Calculated properties

Compound; Space group; System; Functional; Atomic volume [A^3/atom]; measured
MoSTe; P-6m2; -; r2SCAN+rVV10; 21.6; -
Hf4Ru3Co; Pmmm; -; PET-OMat-S (machine-learned potential); 16.8; -
copper metavanadate; Amm2; -; r²SCAN; 14.4; -
BeFe2Si; P4/mmm; -; GGA-PBEsol; 9.5; -
Pt2Si; I4/mmm; +2.4% biaxial strain in the (100) plane; SCAN+rVV10; 15.2; unstrained Pt2Si (I4/mmm): volume 15.49 Å³/atom (diffraction)
Nb2Co3Al; P4/mmm; +3% biaxial strain in the (110) plane; MACE-MPA-0 (machine-learned potential); 13.8; -
C6H8Cl2N2Pd; P2/c; -1% biaxial strain in the (010) plane; rVV10; 11.1; unstrained C6H8Cl2N2Pd (P2/c): volume 11.60 Å³/atom (296 K, diffraction)
ReRh5Ni2; I4/mmm; at 4 GPa; MACE-MPA-0 (machine-learned potential); 13.4; -
Ag9Li; P4/m; -; r²SCAN; 17.0; -
V2MoSe4Te2; P3m1; -; r2SCAN+rVV10; 23.0; -
Ta4Ir5As5; I-4; -; HSE; 18.8; -
PtWSe4; R-3m; -; r2SCAN+rVV10; 22.1; -